Compound; Space group; System; observed; Method; Remark; Result
Pt3Al; Pm-3m; -; Pt3Al (P4/mbm): formation enthalpy = -280 kJ/mol, or -0.7255 eV/atom (quoted from the de Boer 1988 and Pretorius 1991 compilations); r²SCAN+rVV10; doubtful: it includes the strain energy of another functional's geometry; formation energy -0.7 eV atom⁻¹
WGeSi; No. 63; under biaxial strain of -1% in the (010) plane; -; r2SCAN; -; "longest W bond length in the first coordination shell 2.729 angstrom; strain perpendicular to the (010) plane 0.415 %"